Simulation summary

crystal; symmetry; case; functional; calculated band gap [eV]; lab value
BeF2 (beryllium fluoride); Fm-3m, no. 225; -; GW (G₀W₀@PBEsol); 9.65; -
3C-silicon carbide; F-43m, no. 216; under uniaxial strain of +1% in the [110] direction; GW (G₀W₀@PBE); 2.13; unstrained SiC (3C, F-43m): band gap = 2.36 eV (approximate)
ZrPtGe; F-43m, no. 216; +2% biaxial strain parallel to (111), zero out-of-plane strain; GW (G₀W₀@PBE); 1.32; -
TaNb2; Fd-3m, no. 227; -; DFT-LDA; 0.00; -
HfWTiC3; P3m1, no. 156; -; r2SCAN meta-GGA; 0.00; -
rock-salt RbI; Fm-3m; -; GGA-PBEsol; 3.78; band gap = 6.2 eV (at an uncertain temperature)
Li2O; Fm-3m; -; GW (G₀W₀@LDA); 7.68; band gap = 8.0 eV (single crystal)
sudburyite (palladium antimonide); -; -; optB88-vdW; 0.00; band gap = 0 eV (B8_1, a metal, no gap)
Ca4S3O; Pm-3m, no. 221; -; PBE0@PBE; 4.47; -
matlockite-type BaFI; -; -; HSE06 hybrid DFT; 4.91; -
WN; P63/mmc; on the lattice of NbN; GGA-PBEsol; 0.00; -
ZnGeN2; R-3m; -; WC; 0.74; ZnGeN2 (Pna21): band gap = 3.4 eV (vapor-liquid-solid grown, photoluminescence)
MgBeSe2; P3m1, no. 156; -; HSE06@PBE; 3.62; -
rock-salt LiBr; Fm-3m; -; HSE06@PBE; 6.29; band gap = 7.6 eV (rock salt, mostly low-temperature values)
smithsonite (zinc carbonate); -; -; HSE06@PBE; 5.85; -
YScTa2O8; P2, no. 3; -; HSE06 hybrid DFT; 5.87; -
TiTaCu2; Pmmm; -; revPBE; 0.00; -
Ga3P2N; P3m1, no. 156; -; GGA-PBEsol; 0.00; -
wurtzite magnesium telluride; -; -; HSE06@PBE; 3.28; band gap = 3.49 eV (β, wurtzite, direct)
α-germanium monotelluride; -; under biaxial strain of +0.75% in the (0001) plane; PBE0@PBE; 1.32; unstrained GeTe (R3m): optical gap = 0.8 eV (crystalline, approximate absorption edge, probably Burstein-shifted above the true gap)
AlNbCN; P3m1; -; GGA-PBE; 0.00; -
cubic Ag2O; Pn-3m; -; GGA-PBE; 0.00; band gap = 1.2 eV
CsAu (cesium auride); Pm-3m, no. 221; -; GGA-PBEsol; 0.77; optical gap = 2.6 eV (optical absorption)
CsCl-type CsI; Pm-3m; -; HSE06@PBE; 4.94; band gap = 6.2 eV